Calculations on HfSn3S8 (space group R-3m) ((0001) plane strained biaxially by +0.5%) with PBE0@PBE yield a calculated minimum direct band gap of 2.287 eV.

Calculations on GaB3N2P2 (space group Imm2) with GFN1-xTB (tight binding) yield a calculated minimum direct band gap of 1.280 eV.

With HSE06@PBE, we obtain for CsTlPb2F6 (space group R3) a calculated minimum direct band gap of 5.084 eV.

Calculations on K3GaSe3 (space group P21/c) ((010) plane strained biaxially by -4.5%) with GGA-PBE yield a calculated minimum direct band gap of 2.248 eV.

Calculations on gamma-tellurium dioxide ((100) plane strained biaxially by -1%) with PBE0@PBE yield a calculated minimum direct band gap of 5.065 eV. Experimentally, unstrained TeO2 (alpha-TeO2 (paratellurite), P41212) has a smallest direct gap of 3.79 eV (powder, diffuse reflectance spectroscopy).

With PBE0, we obtain for K2Ge2Se5 (space group P21/m) (under +6.75% shear between [001] and [010]) a calculated minimum direct band gap of 3.542 eV.

With GW (G0W0 from PBE), we obtain for ordered Sc0.5Al0.5N (space group P3m1) (in the unit cell of GaAlN2) a calculated minimum direct band gap of 4.311 eV.

Calculations on HfZrO4 (space group P-4m2) (at 12 GPa) with AM05 yield a calculated minimum direct band gap of 4.367 eV.